First-principles data

## ordered Na₀.₅Li₀.₅SnCl₃ (R3, No. 146)
MACE-MPA-0 (machine-learned potential) results
c44: 3.35 GPa
ν_VRH: 0.289
longitudinal wave velocity of the polycrystalline aggregate: 2.101 km/s
transverse acoustic velocity v_T in polycrystalline form: 1.145 km/s
θ_D from elastic constants: 124.1 K

## AgBi₂ (P3̄m1, No. 164)
mBEEF results
volume: 27.7 Å3/atom

## TiMoS2Se2 (P3m1), +3% uniaxial strain along [11-20], other dimensions held
r2SCAN+D3(BJ) results
mean nearest-neighbour (NN) spacing: 2.458 Å
shortest S–X distance (X in the first shell): 2.408 Å
longest S–X distance (X = first-shell neighbor): 2.447 Å

## TaNi3 (Pm-3m), on the lattice of TaRh3
r²SCAN results
largest local spin magnetic moment μ_spin: 0.218 μ_B

## BSc₃N₄ (Imm2, No. 44)
PBEsol results
formation energy: -1.33 eV atom⁻¹

## γ-GeTe (Pnma), at 1 GPa
r2SCAN+rVV10 results
remark: doubtful: the cell's symmetry or starting geometry may have kept it from a lower structure
volume: 25.8 Å3/atom
measured: GeTe (Fm-3m) at ambient pressure: volume = 27.27 Å³/atom (diffraction)

## manganese tetraboride (Immm, No. 71), ε_biax = +2.4% in the (100) plane
PBEsol results
net spin moment: 0.11 Bohr magnetons per atom

## Sc₂TiCu (P4/mmm, No. 123), -1.5% [001] uniaxial strain, lateral dimensions fixed
PBEsol results
density of states N(E) averaged over approximately E_F ± 0.2 eV: 1.097 states/eV per atom
Fermi-surface average of v_F: 2.539 10⁵ m/s
strain energy: 1.519 meV atom⁻¹
σ_uniaxial (tensile > 0): -1.752 GPa

## silver hexachlororhenate (Fm3̄m, No. 225)
r²SCAN results
net spin moment: 0.33 Bohr magnetons per atom

## VSeTe (P3m1, No. 156)
HSE06 results
density of states N(E) averaged over approximately E_F ± 0.2 eV: 0.381 states/eV per atom
spin polarization ratio near the Fermi energy: 54.01 %
largest local spin magnetic moment μ_spin: 1.762 μ_B

## CsLi₂Cl₃ (P4̄m2, No. 115)
AM05 results
remark: without LO-TO splitting
highest-frequency Γ mode without LO–TO splitting: 390 1/cm

## ordered MoS₀.₅Se₁.₅ (P3m1, No. 156), +3% biaxial strain in (0001), no Poisson relaxation
PET-OMat-S+D3(BJ) (machine-learned potential) results
softest optical mode frequency at q = 0 (negative if unstable): 23.14 1/cm

## Sr₂CaMgCl₈ (Cmmm, No. 65)
PBEsol results
volume: 28.4 Å3/atom

## BaLi₄Bi₂ (R3̄m, No. 166)
PET-OMat-S (machine-learned potential) results
bulk modulus K: 25 GPa

## Sc3Cd2In (P4/mmm)
HSE06 results
calculated E_g: 0.00 eV

## Ti₂FePd₉ (P4/mmm, No. 123)
PBEsol results
formation energy: -0.49 eV atom⁻¹

## C16H10HgN4O2 (P-1), at 4 GPa
r2SCAN+D3(BJ) results
longest Hg–X distance (X = first-shell neighbor): 2.036 Å
(V − V_0)/V_0: -14.06 %

## KU₂Te₆ (Immm, No. 71)
LDA results
remark: doubtful: it includes the strain energy of another functional's geometry
formation energy: -0.56 eV atom⁻¹

## ordered Zr₂Te₂.₅S₀.₅ (C2/m, No. 12), +3% biaxial strain in (010), no Poisson relaxation
PBEsol results
strain energy: 18.09 meV atom⁻¹
mean in-plane stress σ_∥ (positive = tensile): 3.476 GPa

## PdNiIn₄ (P4/mmm, No. 123), lattice fixed to that of PdAuIn₄
LDA results
density of states N(E) averaged over approximately E_F ± 0.2 eV: 0.480 states/eV per atom

## ordered CaAl₁.₅Ga₂.₅ (Pm, No. 6)
r²SCAN results
volume: 20.0 Å3/atom

## SnH3Cl (Cmc21)
vdW-DF results
volume: 19.9 Å3/atom

## NiZnAs (F-43m)
PBEsol results
unit cell dimension a: 5.603 Å
mass density: 7.513 g/cm³
mean nearest-neighbour (NN) spacing: 2.426 Å

## AlB2-type chromium diboride
PET-OMat-S (machine-learned potential) results
volume: 7.6 Å3/atom
measured: volume = 7.82 Å³/atom (diffraction)